## PbSnTe2 (P4/mmm)
r2SCAN+rVV10 results
net magnetic moment μ: 0.00 Bohr magnetons per atom

## Mn3Pt5 (Cmmm), (221) surface
r2SCAN results
surface energy: 1.78 J m⁻²

## NaMg2F5 (Cmcm), temperature: 300
r2SCAN results
c-axis lattice thermal conductivity at 300 K from the Boltzmann transport equation with r2SCAN: 2.76 W/m·K

## K2Sb4S7 (C2/c)
r2SCAN results
theoretical Kane parameter Ep for the transition across the lowest direct bandgap: 0.00 eV

## LaInO (P4/nmm)
r2SCAN+rVV10 results
G-modulus: 16 GPa
Young's modulus: 44 GPa

## Fe7Co4Ga(101) surface (P-1)
r2SCAN results
surface energy: 2.42 J m⁻²

## SrCuSbOSe2 (P2_1/m)
Meep, on r2SCAN+rVV10 with the gap of HSE06 results
extinction ratio of the wire-grid polariser at a wavelength of 193 nm: 22.5 dB
wire-grid transmittance T at λ = 193 nm: 29 %

## GdIrGe (Pnma)
r2SCAN results
largest atomic magnetic moment: 7.07 μB
magnetization: 0.00 T
unsigned degree of spin polarisation at EF: 0.00 %
energy of the lowest non-ferromagnetic order relative to the ferromagnetic state: -6 meV per magnetic atom

## ZrPd6Zn(201) surface (P4/mmm)
r2SCAN results
vacuum work function: 4.55 eV

## Mo3Fe3C (Fd-3m)
r2SCAN results
heat of formation: 0.00 eV atom⁻¹

## SiS2 (P2_1/c)
vdW-DF-cx results
ρ_calc: 2.26 g/cc
decomposition energy (negative if stable): -416 meV per atom
lab value: SiS2 (Ibam): density 2020 kg/m³ (298 K)

## Y3IrO (Cmcm)
vdW-DF-cx results
heat of formation: -1.63 eV atom⁻¹

## DyHCl2 (P6_3/mmc)
HSE06 results
remark: 4f levels left out
theoretical bandgap energy: 5.39 eV

## Cu5Ge(01-12) surface (R32)
PBEsol results
vacuum work function: 4.50 eV

## LaAuO3 (Pbcm)
HSE06 results
lattice thermal conductivity along the a axis at 300 K from the Boltzmann transport equation with HSE06: 5.49 W/m·K
κ_lat along the b axis at 300 K from the phonon Boltzmann equation in HSE06: 5.85 W/m·K
κL along c at 300 K (HSE06, phonon BTE): 10.24 W/m·K
Λ50 at 300 K (phonon BTE, HSE06): 55.1 nm
isotopically pure mean κL at 300 K (HSE06, BTE): 7.20 W/m·K
proportion of heat-carrying phonon scattering due to 4-phonon interactions at 300 K (Peierls-Boltzmann equation, HSE06 hybrid functional): 4.1 %

## MgGeO3 (Pbca)
HSE06 with spin-orbit coupling results
theoretical bandgap energy: 4.99 eV
lab value: optical gap 5.68 eV (polycrystal, 295 K, diffuse reflectance)